Computed values

AgCu$_2$O$_4$ in Imma, No. 74, -1.5% (010) biaxial strain, out-of-plane dimension fixed; MS0; calculated bandgap: 0.00 eV
AgAl$_5$CuPt in P4mm, No. 99, uniaxially strained by +0.75% along [001]; DFT-HSE06; density of states within about 0.2 eV of the Fermi energy: 0.253 states/eV per atom
AlN$_3$Ti$_4$ MAX phase; GFN1-xTB (tight binding); cell volume per atom: 10.2 Å^3/atom [measured: volume 11.33 Å³/atom (diffraction)]
F$_4$MnTl$_2$ in I4/mmm, No. 139; DFT-r2SCAN (remark: doubtful: the cell is unstable against strain in DFT); elastic constant C$_{11}$: 85.61 GPa; elastic constant C$_{12}$: 34.18 GPa; elastic constant C$_{13}$: 36.13 GPa; elastic constant C$_{33}$: 79.95 GPa; elastic constant C$_{44}$: -14.94 GPa
Ga$_6$PtSr in P4/mmm, No. 123; MACE-MPA-0 (machine-learned potential); cell volume per atom: 20.3 Å^3/atom
Co$_5$Ti in F$\bar{4}$3m, No. 216; PBEsol+DMFT; long-time d-shell moment in the paramagnet (maximum over sites): 1.258 μB; largest instantaneous d-electron local moment: 1.733 μB; ratio of the quasiparticle effective mass to the band mass: 2.415
V2MoZrN4 in P-6m2; r2SCAN+rVV10; cell volume per atom: 9.8 Å^3/atom
ordered BaTe$_{0.5}$Se$_{0.5}$ in P4/mmm, No. 123; SCAN0; calculated bandgap: 2.54 eV
Al$_2$Mg$_3$P$_4$ in C2/c, No. 15, P = 1.5 GPa; DFT-HSE06; calculated bandgap: 1.90 eV
CN$_3$Ti$_2$Zr$_2$ in R3m, No. 160, uniaxially strained by +1.2% along [0001]; DFT (LDA); density of states within about 0.2 eV of the Fermi energy: 0.350 states/eV per atom
NaScAg2Cl6 in R3; DFT-r2SCAN; E$_{form}$: -1.63 eV per atom
MoPt$_7$ in P$\bar{6}$m2, No. 187; HISS (remark: without LO-TO splitting); top zone-centre optical mode: 204 cm^-1